Computed values

According to PBEsol with the coupling to phonons, rhombohedral As2S2Ti (R-3m) has an electronic specific heat coefficient γ of 5.01 mJ/(mol K²). At the r²SCAN+rVV10 level, tetragonal AsCaCuSb (P4/nmm) shows a mass per unit volume of 5.76 g/cm^3, an energy above the convex hull of competing phases of 78 meV/atom, a cohesion energy of 3.68 eV/atom and a DOS at EF of 0.47 per eV per atom. According to r2SCAN, rhombohedral ordered K0.5Na0.5BO2 (R32) has an atomic volume of 12.7 Å³ per atom. At the PBEsol level, trigonal C2Nb3Sn2Zr (P3m1) shows a mass per unit volume of 8.21 g/cm^3 and a DOS at EF of 0.52 per eV per atom. According to strained cells' stresses (r²SCAN), hexagonal K6MgO4 (P63mc) has a P-wave modulus (AMSET input) of 66 GPa. According to PBEsol, at 300 K with vibrations, cubic praseodymium hexaboride (PrB6) (Pm-3m) has a finite-temperature volume V at 300 K (DFT-PBEsol, vibrations included) of 10.15 Å³ per atom. In the lab, it shows a volume of 10.00 Å³/atom (diffraction). According to r2SCAN, ZnMoO4 (I41md) has a total magnetic moment per atom of 0.00 μ_B/atom. At the r2SCAN level, Hf2Re3Co (R-3m) shows a formation energy of -0.38 eV/atom. According to an optimally tuned hybrid (PBE-based, with a spin-orbit correction), tetragonal AlInS4Zn (I-4) has a theoretical optimally tuned hybrid-functional separation between the lowest direct gap and the fundamental gap of 0.00 eV. According to r²SCAN+rVV10, hexagonal Ge3PtSr3Zn2 (P-6m2) has an atomic volume of 24.2 Å³ per atom. At the HSE06 level, orthorhombic tungsten dichloride dioxide (WO2Cl2) (Pmc21) shows a theoretical Eg^dir of 3.32 eV. In the lab, WO2Cl2 (Cc) shows a band gap of 2.8 eV (UV-vis diffuse reflectance). According to PBEsol, monoclinic AlNaO5W (Cc) has a theoretical Eg^dir of 3.22 eV. At the r2SCAN level, hexagonal LuPdSr (P-62m) shows a total solar absorptance of a smooth, flat surface of 45 %, a negative of the ratio of the real to the imaginary part of the permittivity at 633 nm of 0.39, a R(633 nm) of 57 % and a visible light transmission (VLT) at 10 nm film thickness of 38 %. At the a learned potential, at 300 K with vibrations, on a structure that the potential relaxed and DFT didn't level, orthorhombic Ge5Na2Pd3 (Ibam) shows a mean atomic volume at T = 300 K from a machine-learned force field with lattice vibrations of 18.38 Å³ per atom. According to HSE06, SrAl2P2 (P63/mmc) has a theoretical E_gap of 0.67 eV. At the r2SCAN level, cubic Na3NbS4 (I-43m) shows a mass per unit volume of 2.64 g/cm^3, an energy above the convex hull of competing phases of 35 meV/atom and a cohesion energy of 3.97 eV/atom. According to Boltzmann transport at a constant relaxation time (r²SCAN's bands fitted to HSE06's, with spin-orbit coupling), cubic H4MgNa2 (Fd-3m) (temperature: 600, bands: hse06, doping: 21) has an n-type Seebeck coefficient S (CRTA, n = 10²¹ cm⁻³, T = 600 K) of -81 uV/K, an electron conductivity effective mass at n = 10²¹ cm⁻³ and 600 K of 0.68 m_e, a Fermi surface complexity factor at an electron concentration of 10²¹ cm⁻³ and 600 K of 3.0, a (S²σ)_max for electron doping (CRTA, τ = 10 fs, T = 600 K) of 8.8 μW/(cm K²), a maximum n-type power factor along the best axis at 600 K (τ = 10 fs) of 8.8 μW/(cm K²) and a ratio of the maximum n-type power factor along the best axis to the worst-axis power factor at the same carrier concentration and 600 K of 1.0. According to HSE06, cubic cesium tin(IV) iodide (Cs2SnI6) (Fm-3m) has a theoretical Eg^dir of 0.77 eV. According to r²SCAN+rVV10, orthorhombic rubidium arsenate (Rb3AsO4) (Pnma) (remark: without LO-TO splitting) has a highest Γ-point phonon frequency of 825 cm⁻¹. At the r²SCAN, for the best-conducting or the mean polarisation level, α-thorium disilicide shows a ħω_p of the lowest plasmon (most conductive polarisation or polarisation average) of 15.59 eV. At the r2SCAN level, orthorhombic BaCu2Te2 (Pnma) shows a high-frequency dielectric constant of 10.33, a frequency of the lowest-lying optic mode at the zone centre of 19 cm⁻¹ and a frequency of the highest optical mode at the Γ point (LO–TO splitting included) of 167 cm⁻¹. According to HSE06, Hg3SO4 (P2/c) has a theoretical Eg^dir of 2.47 eV. At the PBEsol, Reuss's bound at 300 K level, tetragonal NbSbSi (P4/nmm) shows a PBEsol Reuss bulk modulus KR at 300 K of 141 GPa. At the PBEsol, at 300 K with vibrations level, hexagonal AsNaSn (P63mc) shows a finite-temperature volume V at 300 K (DFT-PBEsol, vibrations included) of 27.45 Å³ per atom.